Calculated properties

Within DFT-r2SCAN, KFeNiP2 (space group P4/nmm) is found to have a mass per unit volume of 3.76 g/cm3, a formation energy ΔE_cp relative to the most competing phases of 16 meV per atom, an E_coh per atom of 3.91 eV atom⁻¹ and an electronic density of states at the Fermi level N(E_F) of 0.45 per eV per atom.

Within DFT-r2SCAN, BaSrRhH5 (space group P4/nmm) is found to have a volume per atom of 15.1 Å³ per atom.

Mn5Br4Cl8 (space group P1) was studied in r2SCAN+rVV10, where its volume per atom equals 24.3 Å³ per atom.

Within DFT-PBE, half-Heusler ZrNiBi is found to have a rigidity modulus of 37 GPa and a modulus of elasticity of 99 GPa.

Cd3AsAt3 (space group Pm) was studied in r2SCAN+rVV10, where its formation energy ΔE_cp relative to the most competing phases equals 7 meV per atom.

Cs4HfSe4 (space group P-421c) was studied in DFT-PBE, where its volume per atom equals 45.0 Å³ per atom.

Ba2SrWO6 (space group C2/m) was studied in DFT-PBEsol, where its E_f equals -2.83 eV atom⁻¹.

elpasolite Cs2NaYF6 (space group Fm-3m) was studied in DFT-r2SCAN, where its volume per atom equals 18.4 Å³ per atom.

MgWTe2Cl2 (space group P3m1) was studied in r2SCAN+rVV10, where its magnetization M equals 0.00 μB/atom.

Within r2SCAN+rVV10, HfSe5 (space group Cmcm) is found to have an electronic density of states at the Fermi level N(E_F) of 0.004 per eV per atom.

Cu4TiS4 (space group Cmc21) was studied in DFT-PBE, where its computed minimum direct energy gap equals 1.03 eV.

Within DFT-r2SCAN, PtGeAs (space group P213) is found to have an E_f of -0.38 eV atom⁻¹.

Mn3(BO3)2 (space group R3c) was studied in r2SCAN+U, where its magnetization M equals 0.00 μB/atom.

NaNi2F6 (space group P63/mcm) was studied in r2SCAN+rVV10, where its E_f equals -2.32 eV atom⁻¹.

CsAgBr3 (space group C2/m) was studied in DFT-r2SCAN, where its magnetization M equals 0.00 μB/atom.

Within DFT-r2SCAN, BaZn2Ge2 (space group I4/mmm) is found to have a mass per unit volume of 6.35 g/cm3, an E_coh per atom of 2.99 eV atom⁻¹ and an electronic density of states at the Fermi level N(E_F) of 0.155 per eV per atom.

NaAuF4 (space group I4/mcm) was studied in DFT-HSE06, where its computed bandgap energy equals 4.24 eV.

Within r2SCAN+rVV10, HgB2O3F (space group P-3) is found to have a bulk modulus B of 76 GPa.

Within DFT-PBE, RbGd2SbS2 (space group P63/mmc) is found to have a volume per atom of 29.7 Å³ per atom.

LaFe2Si2O8 (space group P1) was studied in r2SCAN+U, where its E_f equals -2.73 eV atom⁻¹.

Within DFT-PBE, CdP2O6 (space group I4122) is found to have a magnetization M of 0.00 μB/atom.

Within DFT-HSE06, BaYb2NiO5 (space group Immm) is found to have a volume per atom of 13.2 Å³ per atom. As measured, BaYb2NiO5 (Immm) has a volume of 13.11 Å³/atom (diffraction).

Eu2NBr2 (space group P-3m1) was studied in DFT-PBE, where its volume per atom equals 27.7 Å³ per atom.

Co(IO3)3 (space group R-3) was studied in r2SCAN+rVV10, where its mass per unit volume equals 4.84 g/cm3, its formation energy ΔE_cp relative to the most competing phases equals 154 meV per atom and its E_coh per atom equals 3.06 eV atom⁻¹.

Within r2SCAN+U, Na2UF8 (space group I4/mmm) is found to have an E_f of -3.29 eV atom⁻¹.

AgGaSiSe4 (space group I-4) was studied in DFT-HSE06, where its computed minimum direct energy gap equals 2.86 eV.

Rb2NaMnBr6 (space group I4/m) was studied in r2SCAN+U, where its E_f equals -1.53 eV atom⁻¹.

Ti3Co5B2 (space group P4/mbm) was studied in DFT-PBE, where its volume per atom equals 10.9 Å³ per atom. As measured, it has a volume of 10.95 Å³/atom (diffraction).

CdFe2Se4 (space group I-4) was studied in DFT-r2SCAN, where its largest local moment equals 3.47 μ_B, its μ_0M equals 0.00 T and its magnetic energy difference ΔE = E_other − E_FM (lowest-energy other order) equals -467.4 meV per magnetic atom.

La2CoAlO6 (space group Fm-3m) was studied in r2SCAN+U, where its E_f equals -3.12 eV atom⁻¹.

K2Li2TiS4 (space group Ibam) was studied in HSEsol, where its volume per atom equals 22.5 Å³ per atom.

Cu7O8 (space group Immm) was studied in DFT-r2SCAN, where its magnetization M equals 0.09 μB/atom.